First-principles data

PBEsol predicts that a thin (001)-oriented layer of YSc₂Te₄ (about 13 Å thick, orientation given in the ordered crystal's axes, with selenium in place of the outermost tellurium) has a mean distance to the nearest neighbour of 2.710 Å, a height between the outermost atoms of 11.77 Å and a distance from a replaced site to the nearest atom of the rest of the film of 2.424 Å. BEEF-vdW predicts that Sc₇Ge₂Te₂ (Imm2) has a density of states within about 0.4 eV of the Fermi level of 1.035 states/eV per atom. OFR2 gives Ag₂Cu₄BiAsSe₈ (Amm2) a density of states within about 0.4 eV of the Fermi level of 0.483 states/eV per atom. HSE12 gives a thin (001)-oriented layer of Pt₆Cu₅Sb (~12 Å thick, indexed on the ordered crystal's axes) a work function of 5.05 eV. HSE06 predicts that the (101) surface of CaRhSi (P4/nmm) (14.0 Å film) has a work function of 4.27 eV. BEEF-vdW predicts that ordered InP₀.₄Sb₀.₆(0 1 0) (Immm) (8.7 Å thick) (remark: doubtful: it includes the strain energy of another functional's geometry) has a surface energy of 0.36 J/m2. r2SCANh gives a tin substitutional on phosphorus in CsNaCuP (P2₁/m) (site fraction 1/8) a calculated gap between filled and empty levels of 0.636 eV, a net spin moment of the cell of 1 μB and a largest spin moment on one atom of 0.149 μB. r2SCAN predicts that HfTiMoNi(1 1 0) (P4mm) (11.2 Å thick) has a density of states within about 0.2 eV of the Fermi level of 1.062 states/eV per atom. r2SCAN+rVV10+SOC predicts that the (010) surface of Ti3Ru (Cmcm) (17.7 Å film) has a density of states within about 0.2 eV of the Fermi level of 0.913 states/eV per atom. r2SCAN+rVV10 gives beta-magnesium molybdate a calculated widest gap near the Fermi level of 4.085 eV and a calculated gap between filled and empty levels of 4.085 eV. Experimentally, it has an optical gap of 4.97 eV (the energy at which the edge's Urbach tails converge, from 100 to 500 K, by optical absorption, on a single crystal). r2SCAN gives Cs₄CuAgNb₂S₈ (F222) a mean electron effective mass of 3.39 m_e. r2SCAN gives Mg₄SnSb(1 0 1) (P4/mmm) (15.7 Å thick) a work function of 2.78 eV. LDA predicts that a neutral selenium monovacancy in ordered Cd₀.₂₅Zn₀.₇₅S₀.₇₅Se₀.₂₅ (P3m1) (32-atom host supercell, chemical potentials taken from the elemental phases) (remark: doubtful: it includes the strain energy of another functional's geometry) has a formation energy of 2.15 eV. LDA gives Ni₂AuAgSn₄(0 1 0) (C2/m) (4.1 Å thick) (remark: doubtful: it includes the strain energy of another functional's geometry) a surface energy of 1.17 J/m2. PBEsol predicts that MnFe₂PdNi₂(1 1 0) (P4/mmm) (5.5 Å thick) has a net magnetic moment of 1.90 μB/atom. PBEsol gives a neutral strontium monovacancy in strontium tin oxide (P2₁/m) (30-atom host supercell) a calculated widest gap near the Fermi level of 2.108 eV and a calculated gap between filled and empty levels of 0.000 eV. When undoped SrSnO3 (perovskite, Pnma) is measured, the optical gap is 4.06 eV. HSE06 gives the (010) surface of MgCd3S3Se (Cm) (6.2 Å film) a surface energy of 0.45 J/m2. v2-sregTM predicts that CaLaY2C8 (Imma) has a density of states within about 0.4 eV of the Fermi level of 0.232 states/eV per atom. PBEsol predicts that a tin substitutional on indium in DyCu₄In (F4̄3m) (site fraction 1/4) has a lattice constant a of 7.138 Å, a mean distance from the doped site to its 16 nearest neighbours of 3.005 Å and a change in volume per atom of 0.405 %. HSE12 predicts that Ga substituting for Sn (10-fold site) in Pd2AgSn4 (R-3m) (1 in 16) has a density of states within about 0.4 eV of the Fermi level of 0.311 states/eV per atom. PBEsol predicts that Ba₂In₂Bi₂P (C2/m) has a volume of 32.0 Å³/atom. r2SCAN+D3(BJ) gives BaMo₃Te₃(0001) (P6₃/m) (11.4 Å thick) a work function of 3.27 eV. r2SCAN+rVV10 predicts that a nickel substitutional on iron in Sc₃FeSi₃ (C2/m) (site fraction 1/6) has a density of states within about 0.4 eV of the Fermi level of 0.566 states/eV per atom. r2SCAN predicts that the (001) surface of Fe2Ge (I4/mmm) (11.6 Å film) has a work function of 3.73 eV. PBEsol predicts that CoPt₂Ni₃(112̄0) (P3m1) (7.9 Å thick) has a surface energy of 2.35 J/m2. HISS+SOC predicts that a two-dimensional crystal of TlGeF₂Br (P2₁/m) (2-layer) (remark: doubtful: the cell may not be fully relaxed) has an electron affinity of 2.99 eV. r2SCAN gives KCO₂H(1 0 0) (Cmcm) (11.7 Å thick) an electron affinity of 2.35 eV. LDA gives a neutral copper-on-zinc antisite defect (next to 7 Cu and 1 Ni) in NiCu₂Zn₃ (P3̄m1) (36-atom host supercell) a density of states within about 0.4 eV of the Fermi level of 0.355 states/eV per atom. r2SCAN predicts that the (001) surface of NpS (Fm-3m) (8.1 Å film) has a surface energy of 0.55 J/m2. HSE06+D3 predicts that a two-dimensional crystal of MgCd₂Cl₆ (C2/m) (1-layer slab) has a cleavage energy of 0.14 J/m2. optB86b-vdW gives a neutral Se vacancy (site 3 of 3) in Hf2Sn2S5Se3 (Pm) (24-atom cell) (remark: doubtful: the moment doesn't fit the electron count, so bands are partly filled on this k-mesh) a net spin moment of the cell of 1.339 μB and a largest spin moment on one atom of 0.207 μB. HSE06 predicts that a lead substitutional on tin in tin monotelluride (Pnma) (site fraction 1/16) has a calculated widest gap near the Fermi level of 0.522 eV and a calculated gap between filled and empty levels of 0.522 eV. As measured, SnTe (phase not stated) has a band gap of 0.3 eV (8e+20 carriers per cm³, 4.2 K, p-type, tunnelling).